First-principles data

ordered Mg0.5Zn0.5O (Pmn2_1, no. 31) (under +1% of biaxial strain in the (001) plane ({100} on the underlying tetragonal axes)) was studied in PBEsol, where its calculated widest gap near the Fermi level equals 1.705 eV and its calculated gap between filled and empty levels equals 1.705 eV. As measured, Mg0.5Zn0.5O (alloy) has a band gap of 4.5 eV (film).
HgCdMgTe3 (P3m1, no. 156) was studied in r2SCAN, where its calculated widest gap near the Fermi level equals 0.667 eV and its calculated gap between filled and empty levels equals 0.667 eV.
O-site N (4-fold site) in m-hafnium dioxide (6.25% N) was studied in PBE0, where its calculated widest gap near the Fermi level equals 3.182 eV, its calculated gap between filled and empty levels equals 2.812 eV, its net spin moment of the cell equals 1 μB and its largest spin moment on one atom equals 0.499 μB. When undoped HfO2 (monoclinic, P21/c) is measured, the band gap is 6.0 eV (approximate).
Within PBE+D3(BJ), chalcopyrite silver gallium diselenide (I-42d, no. 122) is found to have a calculated widest gap near the Fermi level of 0.284 eV and a calculated gap between filled and empty levels of 0.284 eV. In the lab, it shows a band gap of 1.76 eV (powder, room-temperature reflectance).
Zn-site Ag (site 3 of 3) in Zn2MgO3 (Pmm2, no. 25) (12.5% Ag) was studied in PBEsol, where its calculated widest gap near the Fermi level equals 0.896 eV and its calculated gap between filled and empty levels equals 0.000 eV. In experiments on Zn2MgO3 (alloy, P63mc), the band gap is 3.99 eV (film, optical transmission).
CdS (cadmium(II) sulfide) (I-4m2, no. 119) (under -0.5% of biaxial strain in the (001) plane) was studied in PBE, where its calculated widest gap near the Fermi level equals 1.031 eV and its calculated gap between filled and empty levels equals 1.031 eV. Experiment gives unstrained CdS (hexagonal (greenockite)) a band gap of 2.42 eV (direct).
Within PBE, LiZnN (F-43m) is found to have a calculated widest gap near the Fermi level of 0.534 eV and a calculated gap between filled and empty levels of 0.534 eV. Experimentally, LiZnN (F-43m) has a band gap of 1.91 eV (at an unstated temperature).
Within HSE06@PBE, neutral interstitial Mg in ordered Mg0.4Zn0.6O (R3m, no. 160) (30-atom cell) is found to have a calculated widest gap near the Fermi level of 1.462 eV and a calculated gap between filled and empty levels of 1.462 eV. Experiment gives Mg0.4Zn0.6O (alloy, wurtzite, P63mc) an optical gap of 4.35 eV (film, 298 K, direct-gap plot, excitonic edge, barrier layer, optical transmittance).
Within PBE+D3(BJ), a neutral N interstitial in α-NaH2N (Fddd) (32-atom cell) is found to have a calculated widest gap near the Fermi level of 1.317 eV and a calculated gap between filled and empty levels of 1.317 eV.
Mo-site Cr in MoWSe3Te (P3m1, no. 156) (1 in 4) was studied in r2SCAN+rVV10, where its calculated widest gap near the Fermi level equals 0.394 eV and its calculated gap between filled and empty levels equals 0.394 eV.
Within LDA, Sn-site Al in ordered Sn0.25Si0.75C (P-43m, no. 215) (1 in 4) is found to have a calculated widest gap near the Fermi level of 1.624 eV and a calculated gap between filled and empty levels of 0.000 eV.
Within PBEsol, alpha-HGaO2 is found to have a calculated widest gap near the Fermi level of 3.610 eV and a calculated gap between filled and empty levels of 3.610 eV. In experiments on HGaO2 (α, orthorhombic, Pnma), the optical gap is 5.27 eV (direct allowed, sol-gel film on quartz annealed at 300 C, UV-VIS absorption).
CdZnSe2 (R3m) (under +2% of biaxial strain in the (0001) plane ({111} on the underlying cubic axes)) was studied in PBE0@PBE, where its calculated widest gap near the Fermi level equals 2.478 eV and its calculated gap between filled and empty levels equals 2.478 eV. When unstrained CdZnSe2 (alloy, F-43m) is measured, the band gap is 2.1 eV (experimental value quoted from Adachi's 2009 compilation).
wurtzite cadmium(II) telluride was studied in PBEsol, where its calculated widest gap near the Fermi level equals 0.676 eV and its calculated gap between filled and empty levels equals 0.676 eV. Experimentally, CdTe (P63mc) has a band gap of 1.47 eV (film, UV-Vis absorption).
Within PBEsol, N-site Se in a sheet of BN (boron nitride) (1 in 16) is found to have a calculated widest gap near the Fermi level of 2.731 eV and a calculated gap between filled and empty levels of 0.439 eV.
Within r2SCAN, a neutral missing Te atom in SnGeSTe (R3m, no. 160) (28-atom cell) (remark: doubtful: the k-points may have missed a band edge, or a crossing of bands) is found to have a calculated widest gap near the Fermi level of 0.552 eV.
WMoZr2O10 (Cm, no. 8) was studied in HSE06@PBE, where its calculated widest gap near the Fermi level equals 2.391 eV and its calculated gap between filled and empty levels equals 2.391 eV.
Within PBE0@PBE, Ge7S2SeTe4 (Cm, no. 8) is found to have a calculated widest gap near the Fermi level of 1.309 eV and a calculated gap between filled and empty levels of 1.309 eV.
As substituting for Sb in Al3InSb4 (P-43m) (1 in 16) was studied in PBEsol, where its calculated widest gap near the Fermi level equals 0.803 eV and its calculated gap between filled and empty levels equals 0.803 eV.
Within PBE+D3(BJ), a neutral missing Ba atom in BaTe2 (barium ditelluride) (I4/mcm, no. 140) (24-atom cell) is found to have a calculated widest gap near the Fermi level of 0.336 eV and a calculated gap between filled and empty levels of 0.000 eV.
A neutral Bi antisite on the Sb site (next to 6 Te) in Bi2Sb2SeTe5 (Cm, no. 8) (30-atom cell) was studied in r2SCAN+D3(BJ), where its calculated widest gap near the Fermi level equals 0.442 eV and its calculated gap between filled and empty levels equals 0.442 eV.
Se-site Bi in a sheet of WSSe (25% Bi) was studied in HSE06, where its calculated widest gap near the Fermi level equals 1.290 eV, its calculated gap between filled and empty levels equals 0.000 eV, its net spin moment of the cell equals 0.999 μB and its largest spin moment on one atom equals 0.216 μB.
A neutral missing O atom in β-H2NiO2 (45-atom cell) was studied in HSE06, where its calculated widest gap near the Fermi level equals 4.166 eV, its calculated gap between filled and empty levels equals 4.166 eV, its net spin moment of the cell equals 18 μB and its largest spin moment on one atom equals 1.737 μB. Experimentally, H2NiO2 (P-3m1) has an optical gap of 3.7 eV (approximate, p-type, discharged electrode material, optical absorption).
A neutral O vacancy (next to 3 Al and 1 Cu) in AlCu2InO4 (P-3m1) (32-atom cell) was studied in PBE0+D3(BJ)-ATM, where its calculated widest gap near the Fermi level equals 2.188 eV and its calculated gap between filled and empty levels equals 2.188 eV.
Within HSE06@PBE, γ-trisilicon tetranitride is found to have a calculated widest gap near the Fermi level of 4.657 eV and a calculated gap between filled and empty levels of 4.657 eV. In experiments on it, the band gap is 4.8 eV (cubic spinel, powder, soft X-ray absorption and emission spectroscopy).
Ge substituting for Bi in LaBiO3 (R3c) (1 in 6) was studied in PBE, where its calculated widest gap near the Fermi level equals 1.647 eV and its calculated gap between filled and empty levels equals 0.352 eV.
Rb-site Ag in ordered Cs0.75Rb0.25F (Pm-3m, no. 221) (1 in 4) was studied in optB88-vdW, where its calculated widest gap near the Fermi level equals 3.715 eV and its calculated gap between filled and empty levels equals 3.715 eV.
Ba2ZrHfO6 (P4/mmm) was studied in HSE06@PBE, where its calculated widest gap near the Fermi level equals 5.172 eV and its calculated gap between filled and empty levels equals 5.172 eV.
Within PBE, a neutral Si antisite on the Sn site in SnHfSi2O8 (I-4m2, no. 119) (48-atom cell) is found to have a calculated widest gap near the Fermi level of 2.273 eV and a calculated gap between filled and empty levels of 2.273 eV.
A neutral In vacancy in AlInO3 (R3c) (40-atom cell) was studied in PBEsol, where its calculated widest gap near the Fermi level equals 2.272 eV and its calculated gap between filled and empty levels equals 0.000 eV.
Within r2SCANh, neutral interstitial O in Ta2ScLaO8 (Cm, no. 8) (24-atom cell) is found to have a calculated widest gap near the Fermi level of 4.523 eV and a calculated gap between filled and empty levels of 4.523 eV.
Within WC, Se substituting for I (4-fold site) in BaI2 (P-62m) (16.7% Se) is found to have a calculated widest gap near the Fermi level of 1.858 eV and a calculated gap between filled and empty levels of 0.359 eV.